1. R8 germanium, biaxial ε<sub>∥</sub> = +3%, (0001) plane: DFT (r2SCAN) computed band gap 0.00 eV
2. disilicon dinitride oxide (space group #36), uniaxially strained by +2% along [001], zero transverse strain: DFT-PBEsol electron effective mass 0.45 m_e
3. InSbSeTe<sub>2</sub>, freestanding sheet: DFT-PBEsol (remark: doubtful) electron affinity 4.42 eV
4. Cu2In2SSe3 (space group C2): PET-OMat-S (machine-learned potential) volume 24.4 Å³/atom
5. calcium magnesium silicide (space group #62): DFT (r2SCAN) volume 22.8 Å³/atom [measured: volume = 22.68 Å³/atom (100 K, diffraction)]
6. zinc-blende Si<sub>0.5</sub>Ge<sub>0.5</sub>: DFT (r2SCAN) shear modulus (Hill average) 63.86 GPa, Young's modulus (Hill average) 153.0 GPa, energy relative to the Cm structure 4.21 meV/atom
7. ordered In<sub>0.5</sub>Ga<sub>0.5</sub>N (space group #156): DFT-PBE volume 13.9 Å³/atom
8. Y<sub>2</sub>ScAlN<sub>4</sub> (space group #10), 6 GPa: DFT-PBEsol (remark: doubtful: the gap is so narrow that the bands may be crossed or inverted) computed smallest direct gap 0.068 eV
9. CdZn3Se3Te (space group Pmm2), +3.6% shear strain between [010] and [100]: DFT-PBE mean distance to the nearest neighbour 2.549 Å, shortest distance from Se to its first shell of neighbours 2.507 Å, longest distance from Se to its first shell of neighbours 2.673 Å
10. CsRbPtCl<sub>3</sub>Br<sub>3</sub> (space group #160): DFT-PBE volume 33.9 Å³/atom
11. copper indium oxide (space group #160): DFT-PBE computed band gap 0.00 eV
12. Sn4GeSi7 (space group Cm), +1% uniaxial strain along [010]: DFT (r2SCAN) longest distance from Si to its first shell of neighbours 2.621 Å, mean transverse strain -0.224 %
13. pyrite-type SnO2 (space group Pa-3), +1% biaxial strain in the (111) plane: DFT-PBE lattice constant a 5.197 Å, density 7.135 g/cm³, mean distance to the nearest neighbour 2.113 Å, shortest distance from O to its first shell of neighbours 2.107 Å, longest distance from O to its first shell of neighbours 2.134 Å, strain normal to the (111) plane -0.750 % [measured: unstrained SnO2 (P42/mnm): density = 7 g/cm³ (288 to 298 K)]
14. AlMoCo<sub>4</sub> (space group #216): PET-OMat-S (machine-learned potential) volume 11.8 Å³/atom
15. YScAlInN4 (space group Cm): DFT (LDA) hole mass (harmonic mean over directions) 0.641 m_e
16. PZT 60/40 (space group #160): DFT (LDA) electron effective mass 0.75 m_e
17. Ag (space group Fm-3m): GFN1-xTB (tight binding) volume 18.9 Å³/atom [measured: volume = 17.06 Å³/atom (diffraction)]
18. MnNbSe4 (space group P-6m2): DFT-PBE magnetic moment 0.47 μB/atom
19. cubic gallium(III) arsenide, biaxial ε<sub>∥</sub> = -1.6%, (001) plane: PW91 volume 23.7 Å³/atom [measured: unstrained GaAs (F-43m): volume = 22.59 Å³/atom (diffraction)]
20. GeSi3O8 (space group P3): DFT-PBEsol volume 16.2 Å³/atom
21. Sr<sub>2</sub>Bi<sub>2</sub>O<sub>4</sub>BrCl (space group #38), biaxial ε<sub>∥</sub> = -2.25%, (001) plane: HSE06@PBE computed smallest direct gap 4.468 eV
22. InGaAlP<sub>3</sub> (space group #44), biaxial ε<sub>∥</sub> = +1%, (001) plane: GFN1-xTB (tight binding) volume 23.3 Å³/atom
23. Zn<sub>6</sub>S<sub>3</sub>SeTe<sub>2</sub> (space group #156): PET-OMat-S (machine-learned potential) bulk modulus 54 GPa
24. LaAgZnAs2 (space group P3m1), +5.4% shear strain between [1-100] and [0001]: GW (G₀W₀@PBE) computed band gap 0.42 eV